## rhombohedral In3Se2 (R-3m)
r²SCAN+rVV10 results
K_0: 41 GPa

## RbCuO (I4/mmm)
HSE06 results
calculated direct gap E_g^dir: 2.75 eV
calculated band gap with SOC: 2.73 eV

## hexagonal Sn3Sc10Sb3 (P-62m), (0001) surface plane
r²SCAN results
adsorption energy of intact H2 (r²SCAN): -0.19 eV

## CdGaSbSe (R3m), carriers: holes
HSE06 with spin-orbit coupling where it matters, at 300 K results
hole density-of-states effective mass (HSE06): 0.25 m_e

## orthorhombic Sn2Pd (Pnnm)
r²SCAN results
mean atomic volume: 22.7 Å^3/atom
experiment: Sn2Pd (I41/acd): volume = 21.37 Å³/atom (diffraction)

## tetragonal AlGaCu2S4 (I-4)
HSE06 results
calculated direct gap E_g^dir: 2.61 eV
calculated band gap with SOC: 2.61 eV

## cubic CdSr3S4 (P-43m)
r²SCAN results
mass density: 3.10 g cm⁻³
energy relative to competing phases: 291 meV/atom
cohesive energy (E_coh): 4.04 eV per atom

## Ca5Sn2As6 (Pbam), (010) surface
r²SCAN results
surface energy γ: 0.66 J/m2

## orthorhombic MoBiO4 (Pna2_1)
r²SCAN results
remark: the magnetic order is undecided
magnetization M: 0.15 Bohr magnetons per atom

## tetragonal NbSe4 (P4/mcc)
r²SCAN+rVV10 results
shear modulus of elasticity: 42 GPa
elastic modulus (E): 102 GPa

## BaCa2MgSi2O8 (P-3)
r²SCAN results
K_0: 115 GPa

## orthorhombic In2CaSe4 (Cccm)
G0W0@r²SCAN (with r²SCAN's spin-orbit coupling added) results
calculated lowest direct energy gap at the G0W0 level including spin–orbit interaction: 2.92 eV
calculated direct QP gap minus fundamental QP gap (G_0W_0, SOC included): 0.13 eV

## cubic BaGeSi (P2_13)
r²SCAN results
shear modulus of elasticity: 33 GPa
elastic modulus (E): 82 GPa

## hexagonal Tl3AsO4 (thallium(I) arsenate) (P6_3)
r²SCAN results
calculated band gap: 2.88 eV

## hexagonal V2SiC (P6_3/mmc), (10-10) surface plane
r²SCAN results
remark: on (10−10), next to V
r2SCAN dissociative adsorption energy of H2 (adjacent fragments): 0.37 eV

## hexagonal InAgZr (P-6m2)
r²SCAN results
K_0: 102 GPa

## cubic Ta63ZrN64 (Fm-3m)
r²SCAN results
mass density: 15.00 g cm⁻³
energy relative to competing phases: 364 meV/atom
cohesive energy (E_coh): 7.36 eV per atom
N(E_F): 0.32 per eV per atom

## Mg3Mn4Si4 (Immm)
r²SCAN results
formation energy: -0.16 eV per atom

## tetragonal SnZnTl2Se4 (I-42m)
HSE06 results
calculated band gap: 1.12 eV

## tetragonal Ga3Ru4Mn (I4/mmm)
OFR2 results
remark: the magnetic order is undecided
maximum atomic magnetic moment μ_max: 2.55 μB
net magnetization: 0.00 T
magnitude of the spin polarization at the Fermi level: 0.00 %
E(lowest non-FM order) − E(FM): -5 meV per magnetic atom

## tetragonal ZnCdGe2As4 (I-4)
HSE06 results
calculated band gap: 0.79 eV

## Ag2HgSiTeSe3 (Cm), neutral Ag vacancy
r²SCAN+rVV10 results
change in net spin moment caused by a single vacancy: 0.00 μB

## orthorhombic Sn2CaO5 (Cmcm)
r²SCAN results
mean atomic volume: 14.3 Å^3/atom

## hexagonal Mo31HfS64 (P-6m2)
r²SCAN+rVV10 results
calculated band gap: 0.06 eV

## CdSiAsP (Cc), (010) surface
r²SCAN+rVV10 results
surface energy γ: 0.85 J/m2

## spherocobaltite (cobalt carbonate)
r²SCAN results
mean atomic volume: 9.2 Å^3/atom
experiment: volume = 9.37 Å³/atom (diffraction)

## hexagonal Y3Ca (P-6m2)
r²SCAN+rVV10 results
degree of elongation of the equilibrium particle shape: 1
degree of flatness of the equilibrium particle shape: 1.11
percentage area of the main crystallographic form in the equilibrium habit: 40 %
average surface energy of the equilibrium crystal shape: 0.951 J/m2
energy of formation of a 5 nm nanocrystal: 0.303 eV per atom
sphericity of the equilibrium crystal shape: 0.95

## cubic Zn2PtHf (Fm-3m)
r²SCAN results
calculated band gap: 0.00 eV

## rhombohedral VNi7S16 (R-3)
r²SCAN results
shear modulus of elasticity: 70 GPa
elastic modulus (E): 167 GPa

## orthorhombic Ni2Ge (dinickel germanide) (Pnma), (100) surface plane
RPBE results
remark: on (100), next to Ni
DFT-RPBE NH3 dissociation barrier starting from the gas-phase molecule: 0.91 eV
ΔE‡(NH3* dissociation, RPBE): 1.63 eV
NH3 dissociation TS energy (RPBE): 0.912 eV

## monoclinic TaMnLaSrO6 (Pc)
HSE06 results
calculated direct gap E_g^dir: 4.01 eV

## orthorhombic CdHgPI (Pmma)
r²SCAN+rVV10 results
shear modulus of elasticity: 10 GPa
elastic modulus (E): 28 GPa